Simulation summary

Q: What does CHGNet 0.3.0 (machine-learned potential) give for ScCr2AlO6 (R3)?
A: The elastic stiffness coefficient c44 is 78.99 GPa, the isotropic Poisson ratio (VRH) is 0.312, the longitudinal sound speed in the polycrystalline material is 7.780 km s⁻¹, the polycrystalline shear wave velocity is 4.066 km s⁻¹ and the θD from the mean sound velocity is 622.9 K.

Q: What does MACE-MPA-0 (machine-learned potential) give for SrRu2Sn2 (I4/mmm)?
A: The elastic stiffness coefficient c44 is 35.11 GPa, the isotropic Poisson ratio (VRH) is 0.341, the longitudinal sound speed in the polycrystalline material is 4.224 km s⁻¹, the polycrystalline shear wave velocity is 2.076 km s⁻¹ and the θD from the mean sound velocity is 243.7 K.

Q: What does r2SCAN give for rock-salt LaS (Fm-3m)?
A: The elastic stiffness coefficient c44 is 24.70 GPa, the isotropic Poisson ratio (VRH) is 0.285, the longitudinal sound speed in the polycrystalline material is 5.037 km s⁻¹, the polycrystalline shear wave velocity is 2.761 km s⁻¹ and the θD from the mean sound velocity is 311.3 K.
Measurements on it find a Debye temperature of 276 K (calorimetric, low-temperature specific heat).

Task: estimate the SevenNet-0 (machine-learned potential) result for Li2CdSiSe4 (I-42m).
Answer: elastic stiffness coefficient c44 14.54 GPa, isotropic Poisson ratio (VRH) 0.322, longitudinal sound speed in the polycrystalline material 3.445 km s⁻¹, polycrystalline shear wave velocity 1.764 km s⁻¹ and θD from the mean sound velocity 201.8 K

Task: estimate the PET-OMat-S (machine-learned potential) result for Ba2CaTcO6 (I4/m).
Answer: elastic stiffness coefficient c44 49.88 GPa, isotropic Poisson ratio (VRH) 0.282, longitudinal sound speed in the polycrystalline material 5.739 km s⁻¹, polycrystalline shear wave velocity 3.162 km s⁻¹ and θD from the mean sound velocity 425.5 K

Q: What does SevenNet-0 (machine-learned potential) give for YInPbCl6 (P312)?
A: The elastic stiffness coefficient c44 is 5.72 GPa, the isotropic Poisson ratio (VRH) is 0.376, the longitudinal sound speed in the polycrystalline material is 2.621 km s⁻¹, the polycrystalline shear wave velocity is 1.167 km s⁻¹ and the θD from the mean sound velocity is 120.1 K.

Task: estimate the PET-MAD-S 1.6 (machine-learned potential) result for MgB2GeN4 (I-42m).
Answer: elastic stiffness coefficient c44 165.4 GPa, isotropic Poisson ratio (VRH) 0.256, longitudinal sound speed in the polycrystalline material 10.23 km s⁻¹, polycrystalline shear wave velocity 5.854 km s⁻¹ and θD from the mean sound velocity 950.3 K

Task: estimate the SevenNet-l3i5 (machine-learned potential) result for Sc5Co4Ga (P4/mmm).
Answer: elastic stiffness coefficient c44 22.25 GPa, isotropic Poisson ratio (VRH) 0.384, longitudinal sound speed in the polycrystalline material 5.030 km s⁻¹, polycrystalline shear wave velocity 2.180 km s⁻¹ and θD from the mean sound velocity 290.4 K

Q: What does SevenNet-l3i5 (machine-learned potential) give for RbPdF6 (R-3m)?
A: The elastic stiffness coefficient c44 is 2.43 GPa and the isotropic Poisson ratio (VRH) is 0.348.

Task: estimate the PET-OMat-S (machine-learned potential) result for Au3AgIn2 (P3m1).
Answer: elastic stiffness coefficient c44 37.67 GPa and isotropic Poisson ratio (VRH) 0.412

Task: estimate the MACE-MPA-0 (machine-learned potential) result for Hf2CrZn (P4/mmm) (at the lattice parameters of Ti2CrZn).
Answer: elastic stiffness coefficient c44 82.58 GPa, isotropic Poisson ratio (VRH) 0.391, longitudinal sound speed in the polycrystalline material 4.913 km s⁻¹, polycrystalline shear wave velocity 2.080 km s⁻¹ and θD from the mean sound velocity 285.8 K

Task: estimate the PET-MAD-S 1.6+D3(BJ) (machine-learned potential) result for C5N4 (R3c).
Answer: elastic stiffness coefficient c44 7.33 GPa and isotropic Poisson ratio (VRH) 0.074